1. Sn2CGe in P-4m2, #115, at a pressure of 4 GPa: GGA-PBEsol average volume per atom 20.7 Å³/atom
2. molybdenum ditelluride (MoTe2), nanosheet, biaxial strain ε∥ = -2.4%: DFT-LDA electron affinity χ 3.92 eV
3. ordered Ge0.5Sn2.5N4 in I-4, #82: r²SCAN ΔHf 0.19 eV atom⁻¹
4. TiO2(B) in C2/m, +2.4% uniaxial strain along [001]: AM05 average volume per atom 12.0 Å³/atom [experiment: unstrained TiO2 (P42/mnm): volume = 10.39 Å³/atom (diffraction)]
5. CrTaN2 in P3m1, #156: r²SCAN density of electronic states g(E) within roughly 0.2 eV on either side of the Fermi level 0.377 states/eV per atom, average vF 4.269 10⁵ m/s, DOS spin polarization near EF 3.85 %, maximum site-projected spin moment 2.005 μB
6. VAlC2 in P3m1, #156: PET-OMat-S (machine-learned potential) (remark: without LO-TO splitting) ω_max(Γ) 723 cm-1
7. La2SSe2 in P-6m2, #187, (10-10) in-plane biaxial strain of -1.5%, no out-of-plane cell relaxation: GGA-PBE (remark: without LO-TO splitting) ω_max(Γ) 318 cm-1
8. 2H-copper scandium oxide: DFT-LDA bulk elastic modulus 162 GPa
9. In2GaAs2Sb in P3m1: PET-OMAD-S (machine-learned potential) ΔHf -0.13 eV atom⁻¹
10. Cu2TaNbO6 in R3: RPBE calculated band gap 0.70 eV
11. aluminum niobate (AlNbO4) in Pbcn, #60: r²SCAN unit-cell edge length a 4.478 Å, cell length b 11.30 Å, lattice constant c 4.760 Å, mass density 5.072 g/cm^3, nearest-neighbor distance averaged over all atoms 1.883 Å, shortest Nb nearest-neighbour distance 1.910 Å
12. InCo3N in Pm-3m, #221, uniaxially strained by -2% along [111]: SevenNet-l3i5 (machine-learned potential) average volume per atom 11.4 Å³/atom
13. MnP-type nickel monosilicide in Pnma, #62, +2.4% biaxial strain parallel to (001): GFN1-xTB (tight binding) (remark: doubtful: it relaxed to a cell whose proportions differ from the given one's by over 8%) E_strained − E_unstrained 5.998 meV per atom, direction-averaged in-plane stress σip (positive for tension) 2.768 GPa
14. hafnium diselenide (HfSe2), nanosheet, constrained to the HfS2 lattice: HSE electron affinity χ 4.90 eV
15. InGa4AlP6 in P3m1: PET-MAD-S 1.6 (machine-learned potential) Voigt–Reuss–Hill shear modulus 45.06 GPa, Young's modulus (Voigt–Reuss–Hill average) 113.1 GPa, stiffness matrix element C11 141.2 GPa, stiffness matrix element C12 51.46 GPa, stiffness matrix element C13 33.23 GPa, stiffness matrix element C33 173.1 GPa
16. In3PAsBi in Pm, #6: PW91 average volume per atom 32.0 Å³/atom